DFT results

DFT-PBE gives Er<sub>3</sub>NiPd<sub>2</sub>Sn<sub>3</sub> (space group P-62m) a volume of 20.9 Å³ per atom.
r²SCAN+U+rVV10 predicts that Rb4Mn3Br12 (space group C2/m) has a formation energy of -1.45 eV per atom.
DFT-r2SCAN predicts that Ho<sub>3</sub>Mg<sub>3</sub>PdIn<sub>2</sub>H<sub>3</sub> (space group P-62m) has a volume of 17.9 Å³ per atom.
r²SCAN+rVV10 predicts that Ba5PbP2 (space group C2/c) has a bulk modulus of 29 GPa.
DFT-PBE gives YTi2Ga4 (space group I4/mmm) a formation energy of -0.55 eV per atom.
r²SCAN+U predicts that NaCrO<sub>3</sub> (space group Pnma) has a density of 4.13 g/cm³ and an energy above competing phases of 263 meV/atom.
DFT-r2SCAN predicts that Sr<sub>3</sub>PCl<sub>3</sub> (space group Pm-3m) has a formation energy of -2.35 eV per atom.
DFT-r2SCAN predicts that Ta<sub>3</sub>Ni<sub>3</sub>SiB<sub>2</sub> (space group P-62m) has a formation energy of -0.60 eV per atom.
DFT-HSE06 gives K<sub>2</sub>LiVO<sub>4</sub> (space group C2/m) a theoretical band gap of 5.65 eV.
DFT-r2SCAN predicts that YNiPt<sub>2</sub> (space group Cmcm) has a formation energy of -0.79 eV per atom.
DFT-r2SCAN gives GdOs<sub>3</sub>BeB (space group P6<sub>3</sub>/mmc) a density of 14.93 g/cm³, an energy above competing phases of 178 meV/atom, a cohesive energy of 6.58 eV/atom and a states at Fermi level of 0.71 per eV per atom.
PBE force theorem, mean field gives CsCoFeO<sub>4</sub> (space group P6<sub>3</sub>) (transition: Curie) a mean-field Curie temperature by the force theorem of 2750 K.
DFT-r2SCAN gives InCrSe<sub>2</sub> (space group Fd-3m) a formation energy of -0.60 eV per atom.
DFT-r2SCAN gives CsFeTiO<sub>4</sub> (space group Pmma) a volume of 21.4 Å³ per atom.
DFT-r2SCAN predicts that MgPH<sub>2</sub>Br (space group I2<sub>1</sub>2<sub>1</sub>2<sub>1</sub>) has a density of 1.94 g/cm³, an energy above competing phases of 22 meV/atom and a cohesive energy of 2.87 eV/atom.
DFT-r2SCAN gives Hf2Pt2In (space group P42/mnm) a density of 15.02 g/cm³, an energy above competing phases of -26 meV/atom, a cohesive energy of 6.33 eV/atom and a states at Fermi level of 0.46 per eV per atom.
DFT-r2SCAN predicts that TlAsO3 (space group R-3) (no spin) has a formation energy of -1.25 eV per atom.
DFT-r2SCAN predicts that BaNi2Sb2 (space group P4/nmm) has a shear modulus of 31 GPa and a Young's modulus of 82 GPa.
DFT-r2SCAN gives GdNi<sub>4</sub>In (space group F-43m) a magnetic moment of 1.12 μB per atom. Experimentally, GdNi4In (F-43m) has a saturation moment per atom of 1.15 μB (powder, 2 K, SQUID magnetometry).
r²SCAN+rVV10 predicts that NaRuWO6 (space group P21/m) has a density of 6.35 g/cm³, an energy above competing phases of 18 meV/atom and a cohesive energy of 5.54 eV/atom.
DFT-r2SCAN predicts that YRuSb (space group F-43m) has a magnetic moment of 0.00 μB per atom.
r²SCAN+rVV10 gives Ag<sub>2</sub>Pb<sub>2</sub>O<sub>3</sub> (space group P-1) a density of 8.76 g/cm³, an energy above competing phases of 91 meV/atom and a cohesive energy of 3.75 eV/atom.
r²SCAN+U fit to orders, Monte Carlo predicts that Rb<sub>2</sub>NaMnF<sub>6</sub> (space group I4/mmm) has a Curie temperature by the fit to orders of 1 K.
an optimally tuned hybrid (PBE-based) predicts that CuBS<sub>2</sub> (space group I-42d) has a tuned share of exact exchange at short range of 24.9 % and a spread of the Wannier function that it's tuned on of 3.80 Å².
DFT-HSE06 predicts that sodium phosphide (Na<sub>3</sub>P) (space group Fm-3m) has a theoretical least direct gap of 1.42 eV.
r²SCAN+rVV10 gives Sb<sub>2</sub>C<sub>6</sub>AsF<sub>9</sub> (space group P1) a bulk modulus of 50 GPa.
DFT-r2SCAN predicts that LaCoAl4 (space group Pmma) has a formation energy of -0.50 eV per atom.
DFT-r2SCAN gives niobium oxytriiodide (NbOI<sub>3</sub>) (space group C2) an electronic permittivity by r2SCAN of 6.50.
r²SCAN+U predicts that quadruple perovskite YCu<sub>3</sub>Fe<sub>4</sub>O<sub>12</sub> (space group Im-3) has a magnetic moment of 0.00 μB per atom.
DFT-r2SCAN gives KNiF2 (space group P4/mmm) a formation energy of -2.06 eV per atom.
r²SCAN+rVV10 gives SbSiTe3 (space group R-3, no. 148) a theoretical band gap of 0.72 eV. When it is measured, the band gap is 0.6 eV (powder, optical absorption edge).
DFT-PBEsol gives Li<sub>2</sub>ZnTiO<sub>4</sub> (space group P2<sub>1</sub>) a magnetic moment of 0.00 μB per atom.